Calculated properties

Q: What does mTASK give for Li$_5$HCl$_4$ (I4/mmm) (uniaxial [110] strain of +1%)?
A: The calculated minimum vertical band gap is 8.762 eV.

Q: What does HSE06 give for Cu2O (Pn-3m) (+6.75% shear strain between [110] and [001])?
A: The calculated minimum vertical band gap is 1.885 eV, the hole effective mass (harmonic mean over directions) is 0.522 m_e, the strain energy E$_s$ is 2.467 meV per atom and the σ$_{shear}$ is 0.927 GPa.
As measured, unstrained Cu2O (Pn-3m) has a band gap of 2.16 eV and a hole mass of 0.7 m_e.

Q: What does rVV10 give for C$_{22}$H$_{19}$NOSe (P1) (under an applied pressure of 3 GPa)?
A: The calculated minimum vertical band gap is 1.872 eV.

Task: estimate the LDA result for the calcium nitride Ca$_3$N$_2$ (R$\bar{3}$c).
Answer: calculated minimum vertical band gap 0.986 eV
Experimentally, Ca3N2 (α, anti-bixbyite, Ia-3) has a band gap of 1.55 eV.

Q: What does GW (G₀W₀@r2SCAN) give for GaBP2 (P3m1) (+1.6% biaxial strain in the (11-20) plane)?
A: The calculated minimum vertical band gap is 1.290 eV.

Q: What does sX-LDA give for tetragonal β-Bi$_2$O$_3$?
A: The calculated minimum vertical band gap is 2.390 eV and the median of the optical transition energies is 6.456 eV.
Measurements on Bi2O3 (P-421c) find a band gap of 2.58 eV (β, tetragonal).

Q: What does GLLB-SC give for Cd$_2$Zn$_2$TeS$_3$ (Cm)?
A: The calculated minimum vertical band gap is 1.715 eV.

Q: What does GLLB-SC give for beta-SrGeP$_2$O$_8$ ((001) plane strained biaxially by +2.4%, remaining dimensions unchanged)?
A: The calculated minimum vertical band gap is 6.923 eV.

Q: What does HISS give for β-Al2TiO5 (Cmcm)?
A: The calculated minimum vertical band gap is 5.973 eV, the hole effective mass (harmonic mean over directions) is 0.962 m_e, the G$_H$ is 111.1 GPa, the aggregate Young's modulus Y (VRH) is 284.6 GPa, the Poisson's ratio ν$_H$ in the Hill approximation is 0.281 and the polycrystalline longitudinal sound velocity is 9.819 km/s.
In experiments on Al2TiO5 (Cmcm), the Young's modulus is 18 GPa (300 to 1260 K, mean over range, likely microcracked ceramic) and the Poisson's ratio is 0.2.

Q: What does DD-RSH-CAM give for C8H2F4O4 (C2/m) (at 4.5 GPa)?
A: The calculated minimum vertical band gap is 7.349 eV.

Q: What does HSE06 give for Cs$_4$Au$_2$AsP (Amm2) (uniaxial [100] strain of -2.4%)?
A: The calculated minimum vertical band gap is 1.458 eV and the hole effective mass (harmonic mean over directions) is 0.961 m_e.

Q: What does HSE06+D3(BJ) give for C29H23OP (Cc)?
A: The calculated minimum vertical band gap is 4.468 eV.

Q: What does LDA give for Ga$_3$Se$_2$S (P3m1) (under an applied pressure of 2 GPa)?
A: The calculated minimum vertical band gap is 0.797 eV.

Task: estimate the HSE06 result for orthorhombic Hg2Cd4SeSTe4 (C222) (+1% biaxial strain in the (001) plane).
Answer: calculated minimum vertical band gap 0.701 eV, strain energy E$_s$ 0.771 meV per atom and average in-plane stress (tensile positive) 0.427 GPa

Q: What does evGW0@r2SCAN give for the rubidium niobium oxide Rb$_3$NbO$_4$ (I$\bar{4}$2m) ((100) plane strained biaxially by +4.5%, remaining dimensions unchanged)?
A: The calculated minimum vertical band gap is 5.124 eV.

Task: estimate the PBEsol0 result for C$_{20}$H$_{12}$Cl$_2$N$_4$O$_4$ (Cc).
Answer: calculated minimum vertical band gap 3.086 eV

Q: What does DD-PBE0 give for the yttrium aluminum oxide YAlO$_3$ (Pnma) (+2% biaxial strain parallel to (100))?
A: The calculated minimum vertical band gap is 7.781 eV.

Q: What does LDA give for Cs3RbOI2 (Immm) (-1% biaxial strain in the (001) plane)?
A: The calculated minimum vertical band gap is 0.698 eV.

Q: What does r2SCAN give for the cesium magnesium tin sulfide Cs$_2$MgSnS$_4$ (I$\bar{4}$2m)?
A: The calculated minimum vertical band gap is 2.904 eV.

Q: What does HSE06 give for cubic Hf3N4 (I-43d) (-3% biaxial strain in the (110) plane)?
A: The calculated minimum vertical band gap is 1.912 eV, the strain energy E$_s$ is 29.75 meV per atom and the average in-plane stress (tensile positive) is -15.22 GPa.
Experimentally, unstrained Hf3N4 (cubic (c-Hf3N4), I-43d) has a band gap of 1.8 eV.

Task: estimate the r2SCAN+D3(BJ) result for C$_{20}$H$_{10}$N$_4$O$_2$ (P$\bar{1}$) (under an applied pressure of 1 GPa).
Answer: calculated minimum vertical band gap 1.291 eV

Q: What does HSE06+D3(BJ) give for Zr3TiS8 (R-3m) (at 1 GPa)?
A: The calculated minimum vertical band gap is 1.123 eV.

Task: estimate the vdW-DF-cx result for ferroelectric orthorhombic HfO$_2$ (uniaxial [001] strain of -0.75%).
Answer: calculated minimum vertical band gap 4.532 eV
Experiment gives unstrained HfO2 (monoclinic, P21/c) a smallest direct gap of 5.61 eV (powder, 300 K, diffuse reflectance).

Q: What does HISS give for Pb$_4$H$_6$Cl$_{10}$Si$_4$ (P$\bar{1}$) (under an applied pressure of 1.5 GPa)?
A: The calculated minimum vertical band gap is 2.951 eV.